Computed values

compound & symmetry & case & theory & remark & calculated E_gap [eV] & measured \\
\hline
tetragonal BeCN2(100) surface & I-4m2 & 5.9 Å film & HISS & - & 6.1 & - \\
TaMo6 & R-3m & - & r2SCAN-L & - & 0.0 & - \\
tetragonal Ga2AgAsSe2(100) surface & I-4m2 & 10.0 Å film & r2SCAN+D4 & - & 0.0 & - \\
RbNiBr3 & P63/mmc & (11-20) surface, 14.5 Å film & HSE06 & not the ground state & 3.2 & - \\
tetragonal V3Te2 & I4/mmm & - & r2SCAN+rVV10 & - & 0.0 & - \\
trigonal FeNaO6I & P312 & - & HSE06 & - & 2.9 & - \\
tetragonal Cu2RhMg3(110) surface & P4/mmm & 4.4 Å film & v2-sregTM & - & 0.0 & - \\
Ti4CrGa3 & I4/mmm & (100) surface, 6.4 Å film & HSE06 & - & 0.0 & - \\
hexagonal SnPtCa(10-10) surface & P-62m & 12.7 Å film & HSE12s & - & 0.0 & - \\
rhombohedral InAu4Sc2Mg(11-20) surface & R-3m & 11.7 Å film & HSE06 & - & 0.0 & - \\
BiSb3Se4Te2 & Cm & sheet, 3 layers & HSE03 & doubtful: the result may owe much to the strain of another method's geometry & 0.9 & - \\
AuPt2Hf & - & slab cut parallel to the (110) plane, about 12 Å thick, with Pd for the outermost Au & mBEEF & - & 0.0 & - \\
rhombohedral WB2 (tungsten diboride) & R-3m & (10-11) face, 12.3 Å film & HISS+SOC & - & 0.0 & bulk WB2 (P63/mmc): band gap 0 eV (metallic, no gap) \\
CsHgBrI2 & P21/m & - & GW (G₀W₀@PBEsol) & - & 3.8 & - \\
rhombohedral CdPb4S3Se2(11-20) surface & R3m & 4.2 Å film & EV93 & - & 1.9 & - \\
Ba8SbAs3H4 & I4mm & - & HSE06 & - & 1.3 & - \\